{"formula": "Ga₄PtRu₃", "sg": "R-3m, #166", "case": "(10-10) face, 3.7 Å thick layer", "xc": "r2SCAN+D3(BJ)", "calculated band gap [eV]": 0.00}
{"formula": "SrMg2O3", "sg": "Immm", "case": "(100) surface, 6.7 Å film", "xc": "HISS+SOC", "calculated band gap [eV]": 4.18}
{"formula": "ordered Zr₀.₅Ti₀.₅O₂", "sg": "I4₁md, #109", "xc": "r2SCAN+rVV10", "calculated band gap [eV]": 2.75, "observed": "Zr0.5Ti0.5O2 (alloy, Pbcn): band gap 3.65 eV (diffuse reflectance at room temperature)"}
{"formula": "Ga₄Ca", "sg": "Fmmm, #69", "xc": "MS-PBEl", "calculated band gap [eV]": 0.00}